Computed values

Within HSE06, Hf8Ni4As3P in Cm (+1.5% biaxial strain in the (001) plane, other dimensions held) is found to have a calculated band gap of 0.00 eV. Within HSE06, tetragonal Al2 La4 O1 in I4/mmm (+1.2% shear strain between [110] and [001]) is found to have a calculated band gap of 0.00 eV. Within HSE06, GaAl6NP6 in Cm is found to have a calculated band gap of 1.69 eV. Within HSE06, monoclinic As1 S3 Sn1 in C2/m is found to have a calculated band gap of 1.77 eV. Within MS0, Re3SnS4Te4 in R3m is found to have a calculated band gap of 0.00 eV. In the lab, unstrained Ba1 Se3 Ti1 (P31c) shows a band gap of 0.2 eV (lowest absorption edge in polarised infrared transmission). trigonal Ba1 Se3 Ti1 in P3m1 (+3% shear strain between [0001] and [11-20]) was studied in PBE0, where its calculated band gap equals 1.88 eV. BeNa2GeO4 in I-4 was studied in HSE06, where its calculated band gap equals 5.78 eV. triclinic Ag2 Ca1 Pb1 S1 Se3 in P1 was studied in HSE06, where its calculated band gap equals 0.00 eV.